First-principles data

compound; symmetry; system; functional; remark; result; lab value
Sr2NiCuAs2; P-6m2; -; DFT (r2SCAN); -; "ab-plane electron-phonon resistivity at 300 K 16.72 μΩ·cm; λep 0.222; electronic mean free path at T = 300 K 9.851 nm"; -
rhombohedral BaSrRhGe; R3m, No. 160; -; DFT (r2SCAN); -; "ab-plane electron-phonon resistivity at 300 K 50.21 μΩ·cm; c-axis electron-phonon resistivity at 300 K 886.3 μΩ·cm; λep 0.623; electronic mean free path at T = 300 K 2.760 nm"; -
hexagonal Ba2NiCuAs2; P-6m2, No. 187; -; DFT (r2SCAN); doubtful; "ab-plane electron-phonon resistivity at 300 K 22.93 μΩ·cm; c-axis electron-phonon resistivity at 300 K 5660 μΩ·cm; λep 0.223; electronic mean free path at T = 300 K 9.781 nm"; -
rhombohedral TaTiCN; R3m, No. 160; -; DFT-PBEsol; -; "ab-plane electron-phonon resistivity at 300 K 12.66 μΩ·cm; c-axis electron-phonon resistivity at 300 K 21.11 μΩ·cm; λep 0.553; electronic mean free path at T = 300 K 5.736 nm"; -
SrIrZnGa; R3m; -; DFT (r2SCAN); -; "ab-plane electron-phonon resistivity at 300 K 23.43 μΩ·cm; c-axis electron-phonon resistivity at 300 K 242.5 μΩ·cm; λep 0.530; electronic mean free path at T = 300 K 5.341 nm"; -
Ta3Nb3Pt2; R32; -; DFT (r2SCAN); doubtful; "ab-plane electron-phonon resistivity at 300 K 233.5 μΩ·cm; c-axis electron-phonon resistivity at 300 K 203.7 μΩ·cm; λep 1.143; electronic mean free path at T = 300 K 1.130 nm"; -
rhombohedral discandium carbide (Sc2C); R-3m, No. 166; -; DFT-PBEsol; -; "ab-plane electron-phonon resistivity at 300 K 26.70 μΩ·cm; c-axis electron-phonon resistivity at 300 K 174.5 μΩ·cm; λep 0.196; electronic mean free path at T = 300 K 5.331 nm"; -
MoN; P63/mmc; +1.5% uniaxial strain along [0001], other dimensions held; DFT (r2SCAN); -; "ab-plane electron-phonon resistivity at 300 K 14.96 μΩ·cm; c-axis electron-phonon resistivity at 300 K 62.58 μΩ·cm; λep 0.775; electronic mean free path at T = 300 K 4.193 nm"; -
trigonal BaLaZn2Si2; P-3m1, No. 164; -; DFT (r2SCAN); -; "ab-plane electron-phonon resistivity at 300 K 65.83 μΩ·cm; c-axis electron-phonon resistivity at 300 K 334.9 μΩ·cm; λep 0.401; electronic mean free path at T = 300 K 3.196 nm"; -
hexagonal Zr6AuP2; P-62m, No. 189; -; DFT (r2SCAN); -; "ab-plane electron-phonon resistivity at 300 K 113.8 μΩ·cm; c-axis electron-phonon resistivity at 300 K 35.28 μΩ·cm; λep 0.499; electronic mean free path at T = 300 K 3.136 nm"; -
tetragonal Sr2MgCu; P4mm, No. 99; -; DFT (r2SCAN); doubtful; "ab-plane electron-phonon resistivity at 300 K 26.39 μΩ·cm; c-axis electron-phonon resistivity at 300 K 20.79 μΩ·cm; λep 0.311; electronic mean free path at T = 300 K 9.244 nm"; -
trigonal TiWAlC; P-3m1, No. 164; -; DFT (r2SCAN); -; "ab-plane electron-phonon resistivity at 300 K 14.27 μΩ·cm; c-axis electron-phonon resistivity at 300 K 209.7 μΩ·cm; λep 0.330; electronic mean free path at T = 300 K 9.361 nm"; -
trigonal Co2Zn2Si; P-3m1, No. 164; using the Co2Al2Si cell parameters; DFT-PBEsol; -; "ab-plane electron-phonon resistivity at 300 K 11.42 μΩ·cm; c-axis electron-phonon resistivity at 300 K 26.41 μΩ·cm; λep 0.209; electronic mean free path at T = 300 K 9.279 nm"; -
hexagonal ZrVB4; P6/mmm, No. 191; SL with (m, n) = (1, 1); DFT (r2SCAN); doubtful: two programs disagree under PBEsol; ab-plane electron-phonon resistivity at 300 K 7.796 μΩ·cm; -
trigonal NiTiAl2; P3m1, No. 156; -; DFT (r2SCAN); -; "ab-plane electron-phonon resistivity at 300 K 147.8 μΩ·cm; c-axis electron-phonon resistivity at 300 K 109.1 μΩ·cm; λep 0.903; electronic mean free path at T = 300 K 1.892 nm"; -
tetragonal Ti2ZnSn; I4/mmm, No. 139; -; DFT (r2SCAN); -; "ab-plane electron-phonon resistivity at 300 K 17.08 μΩ·cm; c-axis electron-phonon resistivity at 300 K 32.58 μΩ·cm; λep 0.303; electronic mean free path at T = 300 K 6.480 nm"; -
tetragonal BaZn3Al4; P4/mmm, No. 123; -; DFT (r2SCAN); -; "ab-plane electron-phonon resistivity at 300 K 9.702 μΩ·cm; c-axis electron-phonon resistivity at 300 K 39.55 μΩ·cm; λep 0.341; electronic mean free path at T = 300 K 12.58 nm"; -
tetragonal Cu2SnSiP4; I-4, No. 82; -; DFT (r2SCAN); -; "ab-plane electron-phonon resistivity at 300 K 33.60 μΩ·cm; c-axis electron-phonon resistivity at 300 K 29.65 μΩ·cm; λep 0.422; electronic mean free path at T = 300 K 6.824 nm"; -
OsO2; P42/mnm; -; DFT (r2SCAN); -; "ab-plane electron-phonon resistivity at 300 K 17.58 μΩ·cm; c-axis electron-phonon resistivity at 300 K 23.22 μΩ·cm; λep 0.315; electronic mean free path at T = 300 K 10.56 nm"; resistivity = 60 μΩ cm (single crystal, 300 K, approximate value), resistivity = 22.4 μΩ cm (single crystal, 295 K)
hexagonal Ru2Cu; P63/mmc, No. 194; -; DFT-PBEsol; -; "ab-plane electron-phonon resistivity at 300 K 17.00 μΩ·cm; c-axis electron-phonon resistivity at 300 K 24.76 μΩ·cm; λep 0.706; electronic mean free path at T = 300 K 3.452 nm"; -
BaIr; P63/mmc; -; DFT (r2SCAN); doubtful; "ab-plane electron-phonon resistivity at 300 K 76.26 μΩ·cm; c-axis electron-phonon resistivity at 300 K 3.142 μΩ·cm; λep 0.415; electronic mean free path at T = 300 K 17.36 nm"; -
tetragonal KRh2P2; I4/mmm, No. 139; -; DFT-PBEsol; -; "ab-plane electron-phonon resistivity at 300 K 13.66 μΩ·cm; c-axis electron-phonon resistivity at 300 K 149.3 μΩ·cm; λep 0.234; electronic mean free path at T = 300 K 12.61 nm"; -
IrPt3; I4/mmm; -; DFT-PBEsol; -; "ab-plane electron-phonon resistivity at 300 K 11.24 μΩ·cm; c-axis electron-phonon resistivity at 300 K 17.18 μΩ·cm; λep 0.596; electronic mean free path at T = 300 K 4.354 nm"; -
tetragonal TiInSb; P4/nmm, No. 129; -; DFT (r2SCAN); -; "ab-plane electron-phonon resistivity at 300 K 46.05 μΩ·cm; c-axis electron-phonon resistivity at 300 K 75.93 μΩ·cm; λep 0.951; electronic mean free path at T = 300 K 2.519 nm"; -